First-principles data

HSE06 gives an ultrathin sheet of ordered InTe0.75S0.25 (remark: doubtful) an ionization potential (IP) of 6.1 eV.

PBEsol predicts that the (101) Rb2TeCl6 surface (I4/m) (11.8 Å thick film) has an ionization potential (IP) of 6.2 eV.

HSEsol predicts that the (010) Pb3ZnSTe3 surface (Amm2) (11.8 Å thick film) has an ionization potential (IP) of 5.2 eV.

As measured, ZrS2 (P-3m1) has an ionisation energy of 6.9 eV (single crystal, (001) face, photoemission threshold). MS2 predicts that an ultrathin sheet of ZrS2 (R-3m) (3-layer stack) has an ionization potential (IP) of 6.7 eV.

r2SCAN gives the (110) Al2Se3 surface (Imm2) (7.3 Å thick film) an ionization potential (IP) of 6.5 eV.

TASK predicts that a (11-20) film of BeZnS2 (about 7 Å thick ({110} on the underlying cubic axes), with Se for the outermost S) has an ionization potential (IP) of 6.5 eV.

r2SCAN gives the (010) surface of Hg2Zn3Se4Te (Imm2) (4.2 Å film) an ionization potential (IP) of 5.0 eV.

TASK predicts that the (010) BaO3 surface (Aea2) (7.1 Å thick film) has an ionization potential (IP) of 4.1 eV.

PBEsol predicts that the (11-20) Ba2Zn2O2SeTe surface (P3m1) (10.5 Å thick film) has an ionization potential (IP) of 4.2 eV.

HSE06 gives the (100) Sr4PbS5 surface (I4/mmm) (6.3 Å thick film) an ionization potential (IP) of 4.0 eV.

rVV10 predicts that an ultrathin sheet of ordered In0.75Ga0.25Te0.5Se0.5 (Pm) (2-layer stack) has an ionization potential (IP) of 5.4 eV.

LDA gives the (010) surface of Cd3Se2Te (Imm2) (13.2 Å film) an ionization potential (IP) of 5.5 eV.

PBEsol gives the (110) Ga2SiS surface (I-42d) (11.7 Å thick film) an ionization potential (IP) of 5.1 eV.

r2SCAN predicts that the (110) ordered Sn0.25Ge0.75 surface (Pmm2) (H-capped slab of thickness 10.6 Å) has an ionization potential (IP) of 4.7 eV.

HSE06 predicts that the (010) ordered CdS0.25Se0.75 surface (C2/m) (3.9 Å thick film) has an ionization potential (IP) of 5.8 eV.

r2SCAN predicts that the (11-20) ordered K0.5Na0.5GeAs surface (P3m1) (5.7 Å thick film) has an ionization potential (IP) of 3.4 eV.

r²SCAN+D3(BJ)-ATM gives the (001) CdSnO2 surface (P21/m) (15.3 Å thick film) an ionization potential (IP) of 5.3 eV.

vdW-DF-cx gives the (10-10) MgCd3Zn2S6 surface (P31m) (12.0 Å thick film) an ionization potential (IP) of 6.2 eV.

r²SCAN-L gives an ultrathin sheet of ZrP2O6F2 (P-3m1) (number of layers: 1) an ionization potential (IP) of 7.9 eV.

PBEsol gives the (001) surface of Ga2GeO5 (Cmcm) (14.4 Å film) an ionization potential (IP) of 7.1 eV.

r2SCAN gives the (100) ordered In0.6Al0.4Sb surface (Imm2) (9.0 Å thick film) an ionization potential (IP) of 4.9 eV.

TM predicts that an ultrathin sheet of CdMn2Br6 (C2/m) (2-layer stack) has an ionization potential (IP) of 6.2 eV.

HSE06 predicts that the (11-20) surface of CaLa2ZrO6 (R-3) (11.9 Å film) has an ionization potential (IP) of 6.2 eV.

HSEsol predicts that the (11-20) YAlCO surface (R-3m) (3.4 Å thick film) has an ionization potential (IP) of 3.7 eV.